First-principles data

Crystal  Space group  Case  Method  Remark  Result  experimental value
HgCr2Se4  Fd-3m  -  r2SCAN+rVV10  -  formation energy -0.70 eV/atom  -
fluorite calcium difluoride  -  at the r2SCAN geometry  PBEsol  on the structure from r²SCAN, of the electrons alone, at long wavelengths  refractive index 1.52; birefringence 0.000  refractive index = 1.434 (average index); CaF2 (Fm-3m): size of the birefringence = 0.0025 (evaporated film, from columnar microstructure, optic axis normal to film)
skutterudite CeRu4Sb12  -  -  PBE0  -  net magnetic moment 0.01 μB/atom  -
tetragonal spinel zinc manganese oxide  -  -  r2SCAN+rVV10  without LO-TO splitting  highest zone-center phonon frequency 681 cm-1  highest zone-centre phonon = 679 cm⁻¹ (tetragonal spinel, ceramic, 300 K, micro-Raman scattering)
V2CAs  P63/mmc  -  r2SCAN+rVV10  -  longitudinal speed of sound 7.70 km/s; transverse speed of sound 4.45 km/s; Debye temperature 644 K  Debye temperature = 444 K (211 MAX phase, calorimetric)
löllingite-type ruthenium diarsenide  -  -  r2SCAN  -  calculated band gap 0.54 eV  band gap = 0.8 eV (powder, 300 K, optical reflectance)
brucite (MDH)  -  -  revPBE+D3, Reuss's bound, as under hydrostatic pressure  -  bulk modulus 54 GPa  bulk modulus = 40 GPa (brucite, 298 K)
ErPt3  Pm-3m  -  revPBE  -  formation energy -1.03 eV/atom  formation enthalpy = -374.4 kJ/mol (powder, direct synthesis calorimetry)
diamond (carbon)  -  -  PBEsol  -  volume 5.6 Å³/atom  volume = 5.67 Å³/atom (313 K, diffraction)
YNiAl  P-62m  -  RPBE  -  lattice constant a 7.103 Å; lattice constant c 3.873 Å  a = 7.039 Å (single crystal, single-crystal X-ray diffraction)
RbCuZrS3  Cmcm  -  PBE  -  lattice constant a 3.784 Å; lattice constant b 14.960 Å; lattice constant c 9.842 Å  a = 3.76 Å (single crystal, 293 K, single-crystal X-ray diffraction, on the paper's own axes)
Ce3Pd3Bi4  I-43d  -  LAK  -  volume 26.9 Å³/atom  -